First-principles data

Q: What does r²SCAN give for SrCaPd (space group Pnma)?
A: The compression modulus is 34 GPa.

Q: What does r²SCAN+U give for NiCr2O7 (space group P21)?
A: The compression modulus is 33 GPa.

Q: What does r²SCAN give for YScO3 (space group Ibca)?
A: The compression modulus is 162 GPa.

Task: estimate the r²SCAN result for FeNi8Ga3 (space group Immm).
Answer: compression modulus 197 GPa

Q: What does r²SCAN give for CaZr(PO4)2 (space group Pnma)?
A: The compression modulus is 78 GPa.

Q: What does GGA-PBEsol give for PdGaSn (space group F-43m)?
A: The compression modulus is 97 GPa.

Q: What does r²SCAN give for BeGa2GeAs4 (space group I-42m)?
A: The compression modulus is 74 GPa.

Q: What does r²SCAN give for Th3ScAl8 (space group P6/mmm)?
A: The compression modulus is 82 GPa.

Task: estimate the r²SCAN result for SrIr4Ga3Bi (space group P4/nmm).
Answer: compression modulus 91 GPa

Task: estimate the GGA-PBEsol result for V46PbBi (space group P4/mmm).
Answer: compression modulus 190 GPa

Q: What does r²SCAN give for Pd5Te (space group P-62m)?
A: The compression modulus is 162 GPa.

Q: What does r²SCAN give for VCu (space group P4/nmm)?
A: The compression modulus is 171 GPa.

Q: What does r²SCAN give for Ta3Co2Au3 (space group P2/m)?
A: The compression modulus is 189 GPa.

Task: estimate the r²SCAN+rVV10 result for KRh6Ga4Te2 (space group P4/mmm).
Answer: compression modulus 75 GPa

Q: What does r²SCAN give for Hf6Zn6N (space group Fd-3m)?
A: The compression modulus is 124 GPa.

Q: What does r²SCAN+rVV10 give for Rb3Lu2Sc7Te12 (space group C2/m)?
A: The compression modulus is 44 GPa.

In the lab, CdSiP2 (chalcopyrite, I-42d) shows a bulk modulus of 97 GPa.
Q: What does r²SCAN+rVV10 give for CdSiP2 (space group Pna2_1)?
A: The compression modulus is 85 GPa.

Task: estimate the r²SCAN+rVV10 result for InGaTe2 (space group C2/c).
Answer: compression modulus 24 GPa

Q: What does r²SCAN give for Fe2Ge (space group Pbcm)?
A: The compression modulus is 132 GPa.

Q: What does r²SCAN+rVV10 give for LiAl7As6S2 (space group Pmc2_1)?
A: The compression modulus is 66 GPa.

Q: What does r²SCAN give for Zr5Cd4SnB8 (space group R3m)?
A: The compression modulus is 131 GPa.

Task: estimate the r²SCAN result for CrFeCo3RhSi2 (space group Pmm2).
Answer: compression modulus 231 GPa

Experiment gives ZnGa2Se4 (defect stannite, I-42m) a bulk modulus of 47 GPa (powder, 300 K, high-pressure X-ray diffraction).
Task: estimate the r²SCAN+rVV10 result for defect chalcopyrite ZnGa2Se4 (space group I-4).
Answer: compression modulus 48 GPa

Task: estimate the r²SCAN result for AgF2 (space group Cmc2_1).
Answer: compression modulus 15 GPa

Task: estimate the GGA-PBEsol result for Ir4Ga (space group I4/mmm).
Answer: compression modulus 318 GPa

Q: What does r²SCAN give for SrCa3Cd2O6 (space group C2/m)?
A: The compression modulus is 119 GPa.

Task: estimate the r²SCAN result for GdTiTaO6 (space group P2_1/c).
Answer: compression modulus 168 GPa

Q: What does r²SCAN+U give for Cu3TiO4 (space group P-1)?
A: The compression modulus is 124 GPa.

Q: What does r²SCAN give for KYMgCdSe2S2 (space group R3m)?
A: The compression modulus is 47 GPa.

Task: estimate the r²SCAN result for Sc2ZrSi2 (space group P4/mbm).
Answer: compression modulus 104 GPa

Q: What does r²SCAN+rVV10 give for Rb2TlAs2Cl9 (space group P-3m1)?
A: The compression modulus is 21 GPa.

Task: estimate the r²SCAN+U result for LuNiO3 perovskite (space group P2_1/c).
Answer: compression modulus 201 GPa